Formula & Symmetry & System & Functional & Remark & Theoretical smallest direct gap [eV] & expt. \\
\hline
Ruddlesden-Popper strontium orthotitanate & I4/mmm & - & B3LYP & - & 3.965 & - \\
magnesium germanium nitride & P3m1 & +6.75% shear strain between [1-100] and [0001] & PBEsol & - & 0.160 & MgGeN2 (Pna21): band gap 4.28 eV (film, optical transmittance) \\
Ge1 O6 Si2 & C2 & - & vdW-DF2 & - & 4.786 & - \\
rhombohedral LaAlO3 & R-3c & on the lattice of DyAlO3 & HSE06 & - & 5.414 & unstrained LaAlO3 (perovskite, R-3c): band gap 5.6 eV \\
SD-Li$_{2}$PNO$_{2}$ & - & +2% biaxial strain in the (010) plane & HSE06@PBE & - & 7.232 & - \\
Al2 Ga3 In1 Sb6 & Cm & -0.8% uniaxial strain along [010] & PBE & - & 0.316 & - \\
Ge1 Si1 Sn1 & Cm & - & LDA & - & 0.515 & - \\
B1 Ca2 O6 V1 & R3 & - & rev-vdW-DF2 & - & 2.861 & - \\
Al2 As2 Ga2 P1 Sb1 & Aem2 & -3% biaxial strain in the (010) plane & HSE06 & - & 1.100 & - \\
ordered Sc$_{0.5}$In$_{0.5}$N & P3m1 & -1.5% biaxial strain in the (0001) plane & GW (G0W0@PBE) & - & 2.193 & - \\
La1 Nb1 O6 Pb2 & Amm2 & - & HSE06@PBE & - & 4.304 & - \\
MgZnCl4 & Cmmm & - & PBE & - & 3.298 & - \\
wurtzite zinc telluride & - & - & PBE0 & - & 2.683 & ZnTe (P63mc): band gap 2.3 eV (nanostructure, micro-photoluminescence of single nanowires at room temperature) \\
FeSi-type RuSi & P213 & +3% uniaxial strain along [111] & HSE06@PBE & doubtful: the step to a band edge, which was taken from another method's bands, may not hold here & 0.351 & unstrained RuSi (P213): band gap 0.26 eV (electrical transport) \\
La1 Sc1 Se3 & P3m1 & - & PBE & - & 1.414 & - \\
marcasite-type ruthenium ditelluride & Pnnm & +3.6% uniaxial strain along [100] & PBE+rVV10L & doubtful: the gap is so narrow that the bands may be crossed or inverted & 0.901 & - \\
ordered Mg$_{0.4}$Zn$_{0.6}$O & R3m & -2.25% biaxial strain in the (11-20) plane, other dimensions held & PBE+D3(BJ) & - & 1.298 & Mg0.4Zn0.6O (alloy, wurtzite, P63mc): optical gap 4.35 eV (film, 298 K, approximate, excitonic absorption edge, barrier layers, optical transmittance) \\
α-potassium bifluoride & I4/mcm & +1.5% uniaxial strain along [100] & HSE06@PBE & - & 9.094 & - \\
Cs2 I3 Rb1 & I4/mmm & +1.5% uniaxial strain along [001] & r²SCAN+D3(BJ) & - & 4.515 & - \\
antimony telluride & - & 2D sheet, +1% biaxial strain in its plane & revPBE+SOC & - & 0.738 & - \\
Sn3Ge3N8 & Pm & - & LDA & - & 0.785 & - \\
As1 Ga3 P2 & P3m1 & - & GW (G0W0@PBE) & - & 2.261 & - \\
Ba1 Cl1 F1 & P4/nmm & +0.75% biaxial strain in the (001) plane & HSE06@PBE & - & 6.855 & - \\
Sc2InGaO6 & P-3m1 & +1.6% biaxial strain in the (0001) plane, other dimensions held & PBEsol & - & 1.917 & - \\